Task: estimate the SevenNet-0 (machine-learned potential) result for BaSrMgWO6 (F-43m) (at 2.5 GPa).
Answer: volume per atom 13.2 Å³/atom

Q: What does DFT (r2SCAN) give for orthorhombic Au4Cs2KRbSe4 (Imm2, No. 44) (+2% uniaxial strain along [100])?
A: The volume per atom is 35.2 Å³/atom.

Task: estimate the r2SCAN+SOC result for rhombohedral BaCu3 (R-3m, No. 166).
Answer: volume per atom 21.3 Å³/atom

Task: estimate the DFT (r2SCAN) result for AgAl3As2Te2 (P-4m2).
Answer: volume per atom 26.6 Å³/atom

Q: What does MACE-MPA-0+D3(BJ) (machine-learned potential) give for tetragonal HfO6ScTa (P42nm, No. 102)?
A: The volume per atom is 12.2 Å³/atom.

Task: estimate the optB88-vdW result for Pb2GeSn (Pmm2) (at 1.5 GPa).
Answer: volume per atom 35.2 Å³/atom

Task: estimate the MS1 result for orthorhombic ordered Si0.5Sn0.5 (Amm2, No. 38).
Answer: volume per atom 27.1 Å³/atom

Q: What does hybrid DFT (HSE06) give for monoclinic Ag2GaScSe2Te2 (C2, No. 5)?
A: The volume per atom is 29.4 Å³/atom.

Q: What does DFT (PBEsol) give for PdIn6 (P4/mmm)?
A: The volume per atom is 23.9 Å³/atom.

Task: estimate the DFT (PBEsol) result for monoclinic AgBiIn2NiSb (C2, No. 5) (at 2 GPa).
Answer: volume per atom 20.8 Å³/atom

Task: estimate the DFT-LDA result for tetragonal CuHfRh2 (P4/mmm, No. 123).
Answer: volume per atom 14.0 Å³/atom

Task: estimate the DFT (PBEsol) result for tetragonal O4PbSi (I-4, No. 82).
Answer: volume per atom 18.1 Å³/atom

Q: What does hybrid DFT (HSE06) give for orthorhombic CrCu2FePd2Pt2 (C222, No. 21) (remark: not the ground state)?
A: The volume per atom is 14.0 Å³/atom.

Task: estimate the DFT (PBEsol) result for rhombohedral H4La2Te (R-3m, No. 166).
Answer: volume per atom 16.0 Å³/atom

Task: estimate the hybrid DFT (HSE06) result for tetragonal La6O2Pb3 (I4/mmm, No. 139).
Answer: volume per atom 29.5 Å³/atom

Task: estimate the SevenNet-0 (machine-learned potential) result for rhombohedral AgCuF6 (R-3, No. 148) (+1.2% biaxial strain in the (11-20) plane).
Answer: volume per atom 15.0 Å³/atom

Task: estimate the DFT (r2SCAN) result for cubic Co4ScTi (F-43m, No. 216).
Answer: volume per atom 12.4 Å³/atom

Q: What does GAM give for orthorhombic AsGe2PRu4Sr2 (Amm2, No. 38)?
A: The volume per atom is 19.1 Å³/atom.

Q: What does LC-ωPBE give for tetragonal PbSe2 (I4/mcm, No. 140)?
A: The volume per atom is 26.3 Å³/atom.

Task: estimate the DFT-LDA result for tetragonal FeNi4 (I4/m, No. 87).
Answer: volume per atom 10.2 Å³/atom

Task: estimate the DFT (PBEsol) result for Ca4N2HBr (R-3m).
Answer: volume per atom 17.7 Å³/atom

Q: What does HISS give for cubic N4Ta2Zn (Fd-3m, No. 227)?
A: The volume per atom is 11.8 Å³/atom.

Task: estimate the DFT (PBEsol) result for tetragonal LaLuO8V2 (I-4m2, No. 119) (+1% biaxial strain in the (001) plane).
Answer: volume per atom 14.0 Å³/atom

Task: estimate the DFT (r2SCAN) result for monoclinic Cl3GaI2Na4 (Cm, No. 8).
Answer: volume per atom 27.6 Å³/atom

Q: What does hybrid DFT (HSE06) give for rhombohedral CoLa6O12 (R-3, No. 148)?
A: The volume per atom is 15.6 Å³/atom.

Q: What does DFT (PBEsol) give for hexagonal Ge2V (P6222, No. 180)?
A: The volume per atom is 14.2 Å³/atom.

Q: What does PET-MAD-S 1.6+D3(BJ) (machine-learned potential) give for tetragonal BInN2 (P-4m2, No. 115) (at 1.5 GPa)?
A: The volume per atom is 9.8 Å³/atom.

Task: estimate the DFT (PBEsol) result for half-Heusler BiRhZr (+1% biaxial strain in the (001) plane).
Answer: volume per atom 21.7 Å³/atom

Task: estimate the DFT (PBEsol) result for rhombohedral Ag2CsF6Rh (R-3, No. 148) (-0.8% uniaxial strain along [11-20]).
Answer: volume per atom 17.4 Å³/atom

Q: What does DFT (PBEsol) give for calcium ferrite-type In2O4Sr (-3% biaxial strain in the (010) plane)?
A: The volume per atom is 12.7 Å³/atom.
In experiments on unstrained In2O4Sr (Pnma), the volume is 13.10 Å³/atom (diffraction).

Q: What does TM give for rocksalt InN?
A: The volume per atom is 12.6 Å³/atom.
Measurements on InN (P63mc) find a volume of 15.39 Å³/atom (diffraction).

Task: estimate the PET-MAD-S 1.6 (machine-learned potential) result for trigonal LuRb2S4Sc (P-3m1, No. 164).
Answer: volume per atom 25.2 Å³/atom